First-principles data

r²SCAN+rVV10 gives CaZnOS [P63mc] a cell parameter a of 3.739 Å and a cell length c of 11.266 Å. As measured, CaZnOS (P63mc) has a = 3.757 Å (hexagonal).
vdW-DF2 predicts that spinel ZnGa2O4 [Fd-3m] has a cell parameter a of 8.607 Å. In experiments on it, a = 8.334 Å (spinel, single crystal).
rev-vdW-DF2 gives ReB4 [P63/mmc] a cell parameter a of 2.930 Å and a cell length c of 10.823 Å. In experiments on it, a = 2.93, c = 10.815 Å (hexagonal, puckered boron layers linked by B2 dumbbells, 300 K, synchrotron powder XRD).
LDA gives delafossite AgInO2 [R-3m] a cell parameter a of 3.243 Å and a cell length c of 18.607 Å. In the lab, it shows a = 3.277, c = 18.887 Å (3-layer polytype, powder XRD).
AM05 gives orthorhombic LuFeO3 a cell parameter a of 5.565 Å, a unit-cell edge length b of 7.501 Å and a cell length c of 5.148 Å. When LuFeO3 (Pnma) is measured, a = 5.215, b = 5.554, c = 7.564 Å (orthorhombic perovskite, Pbnm setting, powder XRD, on the paper's own axes).
revPBE+D3 predicts that delafossite CuInO2 [R-3m] has a cell parameter a of 3.312 Å and a cell length c of 17.537 Å. Experimentally, it has a = 3.292, c = 17.388 Å (diffraction).
r²SCAN+rVV10 gives C14 YOs2 [P63/mmc] a cell parameter a of 5.257 Å and a cell length c of 8.883 Å. When it is measured, a = 5.307, c = 8.786 Å (MgZn2 type (C14)).
PBEsol predicts that CdSb-type ZnAs has a cell parameter a of 5.634 Å, a unit-cell edge length b of 7.198 Å and a cell length c of 7.507 Å. Experiment gives it a = 5.679, b = 7.277, c = 7.559 Å (powder, X-ray diffraction, on the paper's own axes).
optB88-vdW predicts that cubic Fe3O4 has a cell parameter a of 8.358 Å. As measured, Fe3O4 (Fd-3m) has a = 8.391 Å (magnetite).
AM05 gives chalcopyrite AgInTe2 a cell parameter a of 6.446 Å and a cell length c of 12.852 Å. As measured, it has a = 6.46 Å.
r²SCAN+rVV10 gives Li2CdGeS4 [Pmn21] a cell parameter a of 7.743 Å, a unit-cell edge length b of 6.807 Å and a cell length c of 6.369 Å. As measured, it has a = 7.737, b = 6.85, c = 6.369 Å (single crystal, 295 K, single-crystal X-ray diffraction, on the paper's own axes).
AM05 predicts that ilmenite FeTiO3 [R-3] has a cell parameter a of 5.020 Å and a cell length c of 13.898 Å. Measurements on it find a = 5.087, c = 14.092 Å (ilmenite, powder, hexagonal setting).